Q: What does r2SCAN+rVV10 give for BaC$_{2}$Na$_{2}$O$_{6}$ [R$\bar{3}$, No. 148]?
A: The ρ is 3.38 g/cc, the decomposition energy ΔE$_{d}$ (compound minus competing phases) is 56 meV per atom and the E$_{coh}$ is 5.48 eV atom⁻¹.

Q: What does r2SCAN+U give for Rb4Ti3F12 [I4/mmm]?
A: The ρ is 3.89 g/cc and the DOS at the Fermi level is 0.523 per eV per atom.

Task: estimate the r²SCAN result for ScMoF6 [Fm-3m].
Answer: calculated E$_{gap}$ 2.44 eV

Task: estimate the r²SCAN result for BRh$_{6}$Sc$_{2}$ [Fm$\bar{3}$m, No. 225].
Answer: magnetic moment per atom 0.00 μB per atom

Q: What does r²SCAN give for TaSbO4F2 [Imma]?
A: The ρ is 4.68 g/cc, the decomposition energy ΔE$_{d}$ (compound minus competing phases) is 97 meV per atom and the E$_{coh}$ is 5.36 eV atom⁻¹.

Q: What does PBE+U give for Cs2CrCl4 [Cmce]?
A: The ρ is 3.19 g/cc.

Task: estimate the G0W0 from r2SCAN result for manganochromite (Cr$_{2}$MnO$_{4}$).
Answer: minimum spin-conserving direct band gap (r2SCAN+G0W0) 3.64 eV, CBM spin splitting (G0W0, r²SCAN starting point) 0.00 eV, fundamental gap from single-shot GW on top of r²SCAN 3.64 eV and energy separation between the spin-up and spin-down valence band maxima in single-shot GW starting from r2SCAN 0.17 eV
When Cr2MnO4 (Fd-3m) is measured, the band gap is 2.5 eV (single crystal, 10 K, optical conductivity onset from reflectivity).

Task: estimate the r²SCAN result for MgBe2N2 [P-3m1].
Answer: ρ 3.09 g/cc, decomposition energy ΔE$_{d}$ (compound minus competing phases) -93 meV per atom and E$_{coh}$ 4.99 eV atom⁻¹